In the lab, ZnSnP2 (I-42d) shows a hole mobility of 55 cm²/(V s) (295 K). In the lab, ZnSnP2 (chalcopyrite, I-42d) shows a hole mobility of 55 cm²/(V s). Within PBEsol on HSE06 bands + spin-orbit coupling, ZnSnP2 in P-4m2 (remark: doubtful) is found to have an orientation-averaged electron mobility at 300 K of 1218 cm²/Vs, an electron mobility in the ab plane at 300 K of 1197 cm²/Vs, a μ_e,∥c (300 K) of 1261 cm²/Vs, a hole mobility at 300 K averaged over x, y and z of 238.0 cm²/Vs, a hole mobility perpendicular to the c axis at 300 K of 241.1 cm²/Vs and a 300 K hole mobility along the crystallographic c axis of 231.8 cm²/Vs.
GeC (germanium carbide) in R3̄m, no. 166 (under biaxial strain of +3% in the (101̄0) plane) was studied in PBEsol on HSE06 bands + spin-orbit coupling, where its orientation-averaged electron mobility at 300 K equals 408.8 cm²/Vs, its directionally averaged electron mobility in the plane of the applied strain at T = 300 K equals 468.9 cm²/Vs and its μ_e at 300 K (⊥ strained plane) equals 288.4 cm²/Vs.
YCaAsS in R3m, no. 160 was studied in PBEsol on HSE06 bands + spin-orbit coupling, where its orientation-averaged electron mobility at 300 K equals 138.0 cm²/Vs, its electron mobility in the ab plane at 300 K equals 139.1 cm²/Vs, its μ_e,∥c (300 K) equals 135.7 cm²/Vs, its hole mobility at 300 K averaged over x, y and z equals 88.25 cm²/Vs, its hole mobility perpendicular to the c axis at 300 K equals 101.2 cm²/Vs and its 300 K hole mobility along the crystallographic c axis equals 62.34 cm²/Vs.
LiCsS in R3̄m, no. 166 was studied in PBEsol on HSE06 bands + spin-orbit coupling, where its orientation-averaged electron mobility at 300 K equals 31.22 cm²/Vs, its electron mobility in the ab plane at 300 K equals 33.36 cm²/Vs and its μ_e,∥c (300 K) equals 26.93 cm²/Vs.
NaZnAs in P4/nmm was studied in PBEsol on HSE06 bands + spin-orbit coupling, where its orientation-averaged electron mobility at 300 K equals 1040 cm²/Vs, its electron mobility in the ab plane at 300 K equals 1082 cm²/Vs, its μ_e,∥c (300 K) equals 954.9 cm²/Vs, its hole mobility at 300 K averaged over x, y and z equals 91.61 cm²/Vs, its hole mobility perpendicular to the c axis at 300 K equals 122.3 cm²/Vs and its 300 K hole mobility along the crystallographic c axis equals 30.23 cm²/Vs.
As measured, unstrained InN (zincblende, F-43m) has an electron mobility of 220 cm²/(V s) (300 K). Within PBEsol on HSE06 bands + spin-orbit coupling, InN (indium nitride) in F4̄3m, no. 216 (under biaxial strain of -1.6% in the (001) plane) is found to have an orientation-averaged electron mobility at 300 K of 10890 cm²/Vs, a directionally averaged electron mobility in the plane of the applied strain at T = 300 K of 11550 cm²/Vs and a μ_e at 300 K (⊥ strained plane) of 9563 cm²/Vs.
Mg3ZnO4 in Pm-3m (-1.5% uniaxial strain along [111]) was studied in PBEsol on HSE06 bands + spin-orbit coupling, where its orientation-averaged electron mobility at 300 K equals 317.4 cm²/Vs, its longitudinal electron mobility (parallel to stress, 300 K) equals 312.4 cm²/Vs and its μ_n (⊥ stress, avg., 300 K) equals 320.0 cm²/Vs.
Measurements on SiC (F-43m) find an electron mobility of 0.1 m²/(V s), or 1000 cm²/(V s) (β, 300 K, intrinsic) and a hole mobility of 40 cm²/(V s) (3C, 300 K, maximum). Within PBEsol on HSE06 bands + spin-orbit coupling, 3C-silicon carbide is found to have an orientation-averaged electron mobility at 300 K of 2164 cm²/Vs and a hole mobility at 300 K averaged over x, y and z of 174.3 cm²/Vs.
ZnBeS₂ in P3m1, no. 156 (uniaxially strained by -3% along [11̄00]) was studied in PBEsol on HSE06 bands + spin-orbit coupling, where its orientation-averaged electron mobility at 300 K equals 103.2 cm²/Vs, its longitudinal electron mobility (parallel to stress, 300 K) equals 60.46 cm²/Vs, its μ_n (⊥ stress, avg., 300 K) equals 124.6 cm²/Vs, its hole mobility at 300 K averaged over x, y and z equals 72.30 cm²/Vs, its μ_p (∥ stress, 300 K) equals 132.8 cm²/Vs and its 300 K mobility of holes averaged over directions perpendicular to the stress equals 42.07 cm²/Vs.
AlBN2 in R3m was studied in PBEsol on HSE06 bands + spin-orbit coupling, where its orientation-averaged electron mobility at 300 K equals 254.5 cm²/Vs, its electron mobility in the ab plane at 300 K equals 221.7 cm²/Vs and its μ_e,∥c (300 K) equals 320.2 cm²/Vs.
Experiment gives InSe (hexagonal) an electron mobility of 900 cm²/(V s). Experiment gives InSe (phase not stated) a hole mobility of 5 cm²/(V s). Within PBEsol on HSE06 bands + spin-orbit coupling, monoclinic indium monoselenide is found to have an orientation-averaged electron mobility at 300 K of 182.2 cm²/Vs and a hole mobility at 300 K averaged over x, y and z of 142.4 cm²/Vs.
Within PBEsol on HSE06 bands + spin-orbit coupling, InSc₂YN₄ in I4/mmm, no. 139 is found to have an orientation-averaged electron mobility at 300 K of 230.9 cm²/Vs, an electron mobility in the ab plane at 300 K of 320.5 cm²/Vs, a longitudinal electron mobility (parallel to stress, 300 K) of 320.5 cm²/Vs, a μ_n (⊥ stress, avg., 300 K) of 186.1 cm²/Vs, a hole mobility at 300 K averaged over x, y and z of 92.93 cm²/Vs and a hole mobility perpendicular to the c axis at 300 K of 138.4 cm²/Vs.
YLi₂NaP₂ in P3̄m1, no. 164 was studied in PBEsol on HSE06 bands + spin-orbit coupling, where its orientation-averaged electron mobility at 300 K equals 71.76 cm²/Vs, its electron mobility in the ab plane at 300 K equals 82.15 cm²/Vs, its μ_e,∥c (300 K) equals 50.97 cm²/Vs, its hole mobility at 300 K averaged over x, y and z equals 103.0 cm²/Vs, its hole mobility perpendicular to the c axis at 300 K equals 46.63 cm²/Vs and its 300 K hole mobility along the crystallographic c axis equals 215.8 cm²/Vs.
Within PBEsol on HSE06 bands + spin-orbit coupling, Al3AsSb2 in P3m1 (at 1 GPa) is found to have an orientation-averaged electron mobility at 300 K of 2548 cm²/Vs, an electron mobility in the ab plane at 300 K of 2815 cm²/Vs, a μ_e,∥c (300 K) of 2013 cm²/Vs, a hole mobility at 300 K averaged over x, y and z of 790.6 cm²/Vs, a hole mobility perpendicular to the c axis at 300 K of 1092 cm²/Vs and a 300 K hole mobility along the crystallographic c axis of 187.4 cm²/Vs.
2H-tungsten disulfide in P6₃/mmc, no. 194 (under biaxial strain of +1.5% in the (0001) plane) was studied in PBEsol on HSE06 bands + spin-orbit coupling, where its orientation-averaged electron mobility at 300 K equals 394.5 cm²/Vs, its directionally averaged electron mobility in the plane of the applied strain at T = 300 K equals 591.6 cm²/Vs, its μ_e at 300 K (⊥ strained plane) equals 0.269 cm²/Vs, its hole mobility at 300 K averaged over x, y and z equals 1196 cm²/Vs, its average μ_h in the strain plane at 300 K equals 1435 cm²/Vs and its μ_h (300 K, perpendicular to the strained plane) equals 717.5 cm²/Vs.
Within PBEsol on HSE06 bands + spin-orbit coupling, ZnSiN₂ (zinc silicon nitride) in P3m1, no. 156 is found to have an orientation-averaged electron mobility at 300 K of 500.9 cm²/Vs, an electron mobility in the ab plane at 300 K of 540.6 cm²/Vs, a μ_e,∥c (300 K) of 421.6 cm²/Vs, a hole mobility at 300 K averaged over x, y and z of 30.55 cm²/Vs, a hole mobility perpendicular to the c axis at 300 K of 40.02 cm²/Vs and a 300 K hole mobility along the crystallographic c axis of 11.62 cm²/Vs.